Computed values

With DFT-PBEsol, we obtain for Al3P2As (Pmn21) an average volume per atom of 21.3 Å3/atom.

With DFT-HSE06, we obtain for AgCu3Ba2O4 (C2/m) an average volume per atom of 17.2 Å3/atom.

With DFT (LDA), we obtain for HfTiN2S (I4mm) (+1% biaxial strain in the (001) plane) an average volume per atom of 17.8 Å3/atom.

Calculations on GaHg2CuS4 (I-4) with DFT-r2SCAN yield an average volume per atom of 22.0 Å3/atom.

With BEEF-vdW, we obtain for TaCo2Al (Fm-3m) an average volume per atom of 13.3 Å3/atom.

Calculations on CuAsSe (P-3m1) with DFT-HSE06 yield an average volume per atom of 21.7 Å3/atom. Measurements on CuAsSe (Pbcn) find a volume of 21.29 Å³/atom (diffraction).

Calculations on La2PSb (R-3m) with rev-vdW-DF2 yield an average volume per atom of 31.1 Å3/atom.

Calculations on ZnAsInS4 (Imma) with DFT-r2SCAN yield an average volume per atom of 21.0 Å3/atom.

Calculations on AlTe (aluminum monotelluride) (Fm-3m) (under uniaxial strain of +0.75% in the [001] direction) with MS-PBEl yield an average volume per atom of 24.7 Å3/atom.

With DFT-r2SCAN, we obtain for Zn3AuPt2 (P4/mmm) (under 1.5 GPa) an average volume per atom of 14.6 Å3/atom.

Calculations on NiFeMn2 (Pmm2) (under 4 GPa) with rev-vdW-DF2 yield an average volume per atom of 10.2 Å3/atom.

With DFT-r2SCAN, we obtain for ScSnRbF6 (P1) (remark: doubtful) an average volume per atom of 17.1 Å3/atom.

Calculations on Zn2Hg2BeSe5 (I-4m2) (under uniaxial strain of -1.2% in the [100] direction) with PET-OMAD-S+D3(BJ) (machine-learned potential) yield an average volume per atom of 22.6 Å3/atom.

With SCAN+rVV10, we obtain for RbAsS2 (Cc) (+1% biaxial strain in the (010) plane) an average volume per atom of 31.2 Å3/atom.

With BEEF-vdW, we obtain for VSn3S7Te (P3m1) (remark: doubtful: it relaxed to a cell whose proportions differ from the given one's by over 8%) an average volume per atom of 25.3 Å3/atom.

With DFT-PBEsol, we obtain for SrMgCo2Si2 (P-3m1) an average volume per atom of 16.8 Å3/atom.

With HSE06+D3(BJ), we obtain for VTiBr6 (P-31m) an average volume per atom of 27.0 Å3/atom.

Calculations on SnAg5 (R32) (biaxially strained by +1.2% in the (10-10) plane) with HSE12s yield an average volume per atom of 18.8 Å3/atom.

With DFT-PBEsol, we obtain for PdMg2H4 (I4/mmm) an average volume per atom of 8.9 Å3/atom.

Calculations on LiCl3 (R-3m) with DFT (LDA) yield an average volume per atom of 20.6 Å3/atom.

With DFT-PBEsol, we obtain for Ru2Mo2CN (Imm2) an average volume per atom of 11.6 Å3/atom.

With r2SCAN+SOC, we obtain for CuPd3 (I4/mmm) an average volume per atom of 14.1 Å3/atom.

With PET-OMat-S (machine-learned potential), we obtain for HgGa4Sb4Te (R3m) (-2% uniaxial strain along [11-20]) an average volume per atom of 30.9 Å3/atom.

With PET-OMAD-S (machine-learned potential), we obtain for Ir2B3 (P63/mmc) an average volume per atom of 9.9 Å3/atom.